DFT results

Mg₂GeS₄ (Cmcm, No. 63)
functional: DFT-r2SCAN
B0: 29 GPa

10H-silicon carbide (P3m1, No. 156)
functional: r²SCANh, of the electrons alone, at long wavelengths
birefringence: 0.048
n: 2.526
expt.: SiC (6-layer polytype, P63mc): size of the birefringence = 0.043 (at 589 nm, Thibault's sodium-light value); SiC (β (cubic)): refractive index = 2.63 (at 671 nm, approximate)

Ti₃NbN₄ (I4/mmm, No. 139), spin-orbit: if heavy
functional: anisotropic Eliashberg theory in r²SCAN
superconducting transition temperature from anisotropic Eliashberg theory in r2SCAN, including any correction for spin-orbit coupling: 22.4 K

Mg₃TiNi₈Ge₄ (Pm3̄m, No. 221)
functional: DFT-r2SCAN
total magnetic moment per atom: 0.00 μ_B/atom

Be₆Al₆C₃Se₅S₄ (P2, No. 3)
functional: DFT-r2SCAN
total magnetic moment per atom: 0.00 μ_B/atom

KDP-type ammonium dihydrogen arsenate
functional: r²SCAN, static, by perturbation theory
largest static nonlinear optical coefficient d for parallel polarisations: 0.81 pm/V
powder-averaged static SHG coefficient: 0.59 pm/V

Sr4Be2GeSi3O14 (Cm)
functional: DFT-r2SCAN
total magnetic moment per atom: 0.00 μ_B/atom

SrSb₂Te₈Se₂ (C222₁, No. 20)
functional: HSEsol
volume: 33.6 Å^3/atom

Pt₂HfO₆ (P3̄1m, No. 162), temperature: 300
functional: Boltzmann equation in r²SCAN
mean phonon thermal conductivity at 300 K calculated with the r2SCAN functional: 31.2 W/m·K
smallest principal value of the lattice thermal conductivity tensor at 300 K from the Boltzmann transport equation with r²SCAN: 23.16 W/m·K
lattice thermal conductivity anisotropy ratio κ_max/κ_min at 300 K (BTE, r2SCAN): 1.52
average frequency-normalised phonon linewidth at 300 K (Boltzmann transport, r2SCAN): 0.60 %
ratio of coherence conductivity κc to total lattice thermal conductivity κL at 300 K (BTE with the r2SCAN functional): 1.00 %

Tl2AsP (I-42d)
functional: DFT-HSE06
computed energy gap: 0.00 eV

LaHTe (P6̄m2, No. 187), temperature: 900, bands: hse06, carriers: electrons, doping: 19
functional: r²SCAN's bands fitted to HSE06's (with spin-orbit coupling)
band gap used in the calculation (HSE06 with spin-orbit coupling): 2.33 eV

HgCdZn (P3m1, No. 156)
functional: r²SCAN+rVV10
density: 10.56 g cm⁻³
E_hull (compound itself excluded from the hull): 93 meV/atom
atomization energy per atom: 1.17 eV per atom
total DOS at the Fermi energy: 0.31 per eV per atom

Al₂SiO₅ (Pnnm, No. 58), (1 1 0) facet
functional: DFT-r2SCAN
ionization energy: 7.75 eV

spinel zinc rhodium oxide, (3 1 1) facet
functional: DFT-r2SCAN
E_surf: 1.87 J/m^2

TaMo₂S₆ (Cmcm, No. 63)
functional: isotropic Eliashberg theory in r²SCAN
isotropic Eliashberg Tc (r2SCAN): 0.9 K

francium hydride (FrH) (Fm3̄m, No. 225)
functional: DFT-r2SCAN
formation energy: -0.19 eV per atom

YHfONS (P3m1, No. 156), (011̄1) facet
functional: DFT-r2SCAN
E_surf: 1.01 J/m^2

In₆SnO₇(OH)₇ (P1, No. 1)
functional: DFT-r2SCAN
B0: 132 GPa

Be₂SeS (P4̄m2, No. 115), temperature: 300, grain: 100
functional: Boltzmann equation in r²SCAN
isotropic average of the lattice thermal conductivity tensor at 300 K (Boltzmann transport, r2SCAN meta-GGA): 77.99 W/m·K
smallest principal value of the lattice thermal conductivity tensor at 300 K from the Boltzmann transport equation with r²SCAN: 62.09 W/m·K
lattice thermal conductivity anisotropy ratio κ_max/κ_min at 300 K (BTE, r2SCAN): 1.38
average frequency-normalised phonon linewidth at 300 K (Boltzmann transport, r2SCAN): 0.28 %
ratio of coherence conductivity κc to total lattice thermal conductivity κL at 300 K (BTE with the r2SCAN functional): 0.08 %
direction-averaged κL (r2SCAN, phonon BTE, 300 K, grain size 100 nm): 26.97 W/m·K

Cu₂InAlSe₄ (I4̄, No. 82)
functional: DFT-r2SCAN
density: 5.27 g cm⁻³
E_hull (compound itself excluded from the hull): 4 meV/atom
atomization energy per atom: 3.64 eV per atom

NiMnO₃ (R3c, No. 161)
functional: r²SCAN+U
maximum on-site magnetic moment: 2.62 Bohr magnetons
spontaneous magnetization: 0.25 T
lowest energy among non-FM spin configurations, referenced to FM: -33 meV per magnetic atom
expt.: NiMnO3 (R-3): ordered moment = 2.2 μB (for Mn, neutron diffraction); NiMnO3 (ilmenite, R-3): saturation magnetisation = 0.126 T (298 K)

Ho₂CuGe₃ (P3m1, No. 156)
functional: DFT-r2SCAN
volume: 19.7 Å^3/atom

La3SnO (Pm-3m)
functional: the Boltzmann equation for a metal (on r²SCAN's electron-phonon coupling, with PBEsol's spin-orbit correction)
electronic mean free path ℓ at T = 300 K: 2.7 nm
phonon contribution to the electrical resistivity at 300 K: 43.87 micro-ohm cm
line resistivity at 8 nm linewidth and 300 K (square cross-section, r2SCAN with any spin-orbit coupling correction): 52.8 micro-ohm cm
r2SCAN Drude scattering time τ of electrons at 300 K, including any SOC correction: 5.1 fs
resistivity anisotropy ρ_max/ρ_min (r2SCAN, with any spin-orbit correction): 1.00
r2SCAN electron-phonon resistivity at 300 K in the lowest-resistivity direction, including any SOC correction: 43.87 micro-ohm cm

YAgOTe (P4/nmm, No. 129)
functional: r²SCAN with the gap of HSE06, with independent particles
max. principal RI (λ = 633 nm): 3.06